Simulation summary

Q: What does SevenNet-l3i5 (machine-learned potential) give for ordered Hf$_{0.5}$Zr$_{0.5}$O$_{2}$ [Cmmm] (biaxially strained by -3% in the (001) plane, cell otherwise fixed)?
A: The energy relative to the unstrained cell is 33.35 meV/atom and the mean in-plane stress, positive in tension is -14.58 GPa.

Q: What does r²SCAN+D3(BJ) give for KCsTeCl$_{6}$ [F$\bar{4}$3m] (biaxially strained by +4.5% in the (111) plane, cell otherwise fixed)?
A: The hole mass (harmonic mean over directions) is 2.774 m_e.

Task: estimate the PET-OMat-S (machine-learned potential) result for Nb2CoAlS2 [Pm] (-1.5% uniaxial strain along [100]).
Answer: volume 15.3 Å³ per atom

Q: What does PBE give for LuTiNi11 [Imm2]?
A: The calculated gap between filled and empty bands at the mesh's k-points, which can be wider than the band gap (0 if under 0.1 eV) is 0.00 eV.

Q: What does PBE give for ScY$_{2}$LaO$_{6}$ [R3] (+2% [11$\bar{2}$0] uniaxial strain, lateral dimensions fixed)?
A: The energy relative to the unstrained cell is 4.299 meV/atom and the uniaxial stress, positive in tension is 4.893 GPa.

Q: What does r²SCAN+D3(BJ) give for LiInO2 [P4/mmm]?
A: The calculated band gap is 0.00 eV.
In the lab, LiInO2 (I41/amd) shows an optical gap of 4.0 eV (from a Tauc plot, at an unstated temperature, by diffuse reflectance, on a powder).

Q: What does PET-MAD-S 1.6 (machine-learned potential) give for Sr$_{2}$NaSiI [P4mm] (remark: without LO-TO splitting)?
A: The highest zone-center phonon frequency is 279 cm⁻¹.

Q: What does PBE give for BiLi$_{2}$SbO$_{6}$ [P4/m]?
A: The formation energy is -1.27 eV per atom.

Q: What does PBEsol+U give for ordered Na$_{0.5}$Li$_{0.5}$LaSn$_{2}$O$_{6}$ [Pm]?
A: The calculated smallest direct gap is 2.214 eV.

Task: estimate the PBEsol+D3 result for CdSeO$_{4}$ (cadmium selenate) [Cmcm].
Answer: calculated smallest direct gap 1.881 eV

Task: estimate the HSE06@PBE result for cinnabar-type HgSe [P3121] (+4.5% biaxial strain in the (10-10) plane, other dimensions held).
Answer: calculated smallest direct gap 1.472 eV
In the lab, unstrained HgSe (F-43m) shows a band gap of 0.0 eV (zero-gap material).

Q: What does r2SCAN give for ordered Hf$_{0.5}$Ti$_{0.5}$Mo [P2/m] (6 GPa)?
A: The density of states within about 0.2 eV of the Fermi level is 0.998 states/eV per atom.

Task: estimate the r2SCAN result for ScGa2In3N6 [C2/m] (+1% uniaxial strain along [001]).
Answer: mean electron effective mass 0.15 electron masses

Task: estimate the PBEsol result for Al$_{2}$InSb$_{2}$As [Imm2].
Answer: formation energy -0.17 eV per atom

Q: What does EAM (force field) give for Al$_{5}$Ni$_{3}$ [P4/mmm] (biaxial ε$_{∥}$ = +1%, (001) plane) (remark: doubtful: it relaxed to a cell whose proportions differ from the given one's by over 8%)?
A: The energy relative to the unstrained cell is 0.592 meV/atom and the mean in-plane stress, positive in tension is 0.703 GPa.

Task: estimate the LDA result for AlSc3O6 [Cm].
Answer: calculated smallest direct gap 3.667 eV